Crystal & Space group & Functional & Result & observed \\
\hline
Pb$_3$Bi(PO$_4$)$_3$ & Cc & HSEsol & lattice constant a 10.359 Å; lattice constant b 14.623 Å; lattice constant c 8.960 Å; cell angle β 125.25 degrees & - \\
AlSb (aluminium antimonide) & F$\bar{4}$3m & HSE & static permittivity 11.3 & static permittivity = 11 (zincblende) \\
V5Si3 & I4/mcm & r2SCANh & spin moment of V 0.00 μB & - \\
iridium germanide (IrGe) & Pnma & HSE & lattice constant a 5.551 Å; lattice constant b 3.599 Å; lattice constant c 6.184 Å & a = 5.605, b = 3.484, c = 6.296 Å (orthorhombic MnP-type, Pnma setting, single crystal X-ray diffraction, on the paper's own axes) \\